At the rVV10 level, C₁₈H₁₄N₂O₂Te₂ (P2₁/c) shows a minimum optical phonon frequency ω_min at the Γ point (imaginary modes negative) of 22.51 cm-1.
At the HSE06 level, WRhNi₂ (P4/mmm) shows a bulk modulus B_0 of 281 GPa.
According to PBEsol, HfTi₄C₄P (I4/mmm) (at the lattice parameters of HfZr₄C₄P) has a density of states N(E) averaged over approximately E_F ± 0.2 eV of 0.250 states/eV per atom.
According to PBEsol, UMn2 (Imma) has a cell length a of 4.327 Å, a lattice parameter b of 5.118 Å, a unit cell dimension c of 7.394 Å, a theoretical density of 14.11 g/cc and a mean nearest-neighbor separation of 2.455 Å. In experiments on it, a = 4.816, b = 5.248, c = 7.182 Å (diffraction, on the paper's own axes). In experiments on UMn2 (C15, Fd-3m), the density is 12.57 g/cm³.
At the optB88-vdW level, YGe (P63/mmc) (started as wurtzite) shows an average volume per atom of 32 Å^3/atom.
At the HSE06 level, BaIrGeO₆ (P312) (under biaxial strain of +2% in the (0001) plane) (remark: doubtful) shows a computed E_g of 1.0 eV.
At the PET-OMAD-S (machine-learned potential) level, BeMg₂SSe₂ (Imm2) (remark: without LO-TO splitting) shows a highest-frequency Γ mode without LO–TO splitting of 508 cm-1.
At the r²SCAN level, Al₃B₄N₆As (R3m) (+1.6% equibiaxial strain in (0001), other strain components zero) shows a density of states N(E) averaged over approximately E_F ± 0.4 eV of 0.047 states/eV per atom, a strain energy of 7.517 meV/atom and an average of the two in-plane principal stresses (tension taken as positive) of 8.330 GPa.
At the TM level, CsTlRuF₆ (F-43m) shows a magnetization M of 0.2 Bohr magnetons per atom.
At the r²SCAN level, Cu2ZnCdGa2S6 (P1) (+2.4% biaxial strain in the (001) plane) shows an effective mass of electrons of 0.15 m0.
According to TM, BeCdSiO4 (I-4) has an average volume per atom of 11 Å^3/atom.
According to r²SCAN, In3P2As (I4/mmm) has a cell length a of 3.927 Å, a unit cell dimension c of 16.74 Å, a theoretical density of 6.193 g/cc and a mean nearest-neighbor separation of 2.743 Å.
At the PET-OMat-S (machine-learned potential) level, YB₂C (Pmma) shows a formation energy from the elements of -0.5 eV atom⁻¹.
According to HSE06+D3, C₂₀H₁₆ (P-1) (remark: doubtful) has a hole conductivity effective mass (directional harmonic mean) of 3.261 m0.
According to r²SCAN, Fe₃Pt₂Pd₅ (P4/mmm) (remark: doubtful) has a density of states N(E) averaged over approximately E_F ± 0.2 eV of 0.701 states/eV per atom.
According to HSE06, Ba₃Al₂In₄ (C2/m) (at the lattice parameters of Sr₃Al₂In₄) has a computed E_g of 0.0 eV.
At the MACE-MPA-0 (machine-learned potential) level, BeCdZnSe₃ (Imm2) shows an average volume per atom of 23 Å^3/atom.
According to HSE06, Y4AlS3 (I4/mmm) has a bulk modulus B_0 of 80 GPa.
At the AM05 level, K₄InBrCl₄ (Cm) (remark: doubtful) shows an effective mass of electrons of 0.63 m0.
According to r²SCAN, CrFeH (Pmma) (under biaxial strain of -0.75% in the (100) plane) has a cell length a of 4.112 Å, a lattice parameter b of 2.561 Å, a unit cell dimension c of 4.332 Å, a theoretical density of 7.923 g/cc, a mean nearest-neighbor separation of 1.799 Å and a d_min(Cr–first shell) of 1.850 Å.
At the LDA level, Cr₂TiNbN₄ (P2/m) (ferromagnetic alignment) shows an average volume per atom of 9 Å^3/atom.
According to r2SCAN+rVV10, TlCuSe (P4/nmm) has an average volume per atom of 22 Å^3/atom.
At the rev-vdW-DF2 level, VMo₂TaSe₈ (P3m1) (-1.5% axial strain in the [11-20] direction) shows a density of states N(E) averaged over approximately E_F ± 0.4 eV of 0.334 states/eV per atom, a spin polarisation near the Fermi level of -8.14 %, a largest single-site spin moment (m_max) of 0.846 μB, a strain energy of 2.266 meV/atom and a σ (uniaxial, tension positive) of -2.298 GPa.
According to PBEsol+DMFT, TaVSe₅ (P-1) has a maximum dynamically screened moment of a d shell in the paramagnetic state of 0.884 μB, a highest instantaneous on-site magnetic moment of the d electrons of 2.043 μB and an effective mass enhancement of 1.659.